Calculated properties

Calculations on YPt2Al (space group R-3m) with r2SCAN yield a mean atomic volume of 19 Å^3/atom.
With r2SCAN, we obtain for iron(III) sulfide (Fe2S3) (space group C2/m) a mean atomic volume of 18 Å^3/atom.
With r2SCAN, we obtain for Rb2CuF4 (space group Cmce) a mean atomic volume of 17 Å^3/atom.
With r2SCAN, we obtain for Mg2GaO2(BO3) (space group P2/m) a mean atomic volume of 10 Å^3/atom.
Calculations on KYBe4N4 (space group P4/mcc) with r2SCAN+rVV10 yield a mean atomic volume of 11 Å^3/atom.
With r2SCAN, we obtain for Sr2PbSbO6 (space group P21/c) a mean atomic volume of 15 Å^3/atom.
Calculations on WNi2Os3 (space group P21/m) (no spin) with PBE yield a mean atomic volume of 13 Å^3/atom.
Calculations on TlYTe2 (space group R-3m) with r2SCAN yield a mean atomic volume of 35 Å^3/atom.
With r2SCAN+U, we obtain for Cs3NiO2(O2)2 (space group P-1) a mean atomic volume of 23 Å^3/atom.
Calculations on Li3Y2P3 (space group R-3m) with r2SCAN yield a mean atomic volume of 18 Å^3/atom.
Calculations on Li7Sb3S11 (space group P1) with r2SCAN yield a mean atomic volume of 23 Å^3/atom.
Calculations on chalcostibite copper antimony disulfide with HSE06 yield a mean atomic volume of 21 Å^3/atom. In experiments on CuSbS2 (Pnma), the volume is 20.70 Å³/atom (diffraction).
Calculations on ZnFeO2 (space group Fdd2) with r2SCAN+U+rVV10 yield a mean atomic volume of 12 Å^3/atom.
Calculations on Re2CuSnSb4 (space group I-42m) with r2SCAN yield a mean atomic volume of 28 Å^3/atom.
Calculations on RbNi(SeH)Se (space group Pnma) with r2SCAN+rVV10 yield a mean atomic volume of 24 Å^3/atom.
Calculations on MnPt2Be (space group P4/mmm) with r2SCAN yield a mean atomic volume of 13 Å^3/atom.
Calculations on Ba3Sb2 (space group P-3m1) with r2SCAN yield a mean atomic volume of 45 Å^3/atom.
Calculations on lead metatantalate (PbTa2O6) (space group C2/c) with PBE yield a mean atomic volume of 14 Å^3/atom.
Calculations on EuMg2Si2 (space group P4/mmm) with r2SCAN yield a mean atomic volume of 22 Å^3/atom.
With r2SCAN, we obtain for Rb3SeBr (space group R-3m) a mean atomic volume of 47 Å^3/atom.
With r2SCAN+U, we obtain for Cs2CuMnF6 (space group I4/mmm) a mean atomic volume of 16 Å^3/atom.
Calculations on LiTa2CN2 (space group P-3m1) with PBE yield a mean atomic volume of 11 Å^3/atom.
Calculations on Zr3Pt2Ga (space group Fd-3m) with r2SCAN yield a mean atomic volume of 19 Å^3/atom.
With r2SCAN, we obtain for HfNi2ZnAl4 (space group I4/mmm) a mean atomic volume of 14 Å^3/atom.
With r2SCAN+U, we obtain for Cs2Ni2(TeO3)3 (space group R3m) a mean atomic volume of 17 Å^3/atom.
Calculations on potassium aurate (KAuO2) (space group Pmmm) with PBE yield a mean atomic volume of 17 Å^3/atom. Experiment gives KAuO2 (Pmmm) a volume of 15.75 Å³/atom (diffraction).
With r2SCAN, we obtain for CeCo3Al6 (space group Pmma) a mean atomic volume of 15 Å^3/atom.
Calculations on Lu2Fe2Ga11 (space group P4/mmm) with r2SCAN yield a mean atomic volume of 17 Å^3/atom.
Calculations on KZn4P3 (space group R-3m) with LAK yield a mean atomic volume of 21 Å^3/atom. Measurements on it find a volume of 20.19 Å³/atom (200 K, diffraction).
With PBE, we obtain for TiVNi2Ga2 (space group P6_3/mmc) a mean atomic volume of 14 Å^3/atom.
Calculations on MgBe2N2 (space group P-3m1) with HSEsol yield a mean atomic volume of 7 Å^3/atom. As measured, it has a volume of 7.70 Å³/atom (diffraction).
Calculations on KBaP (space group P6_3/mmc) with LAK yield a mean atomic volume of 32 Å^3/atom.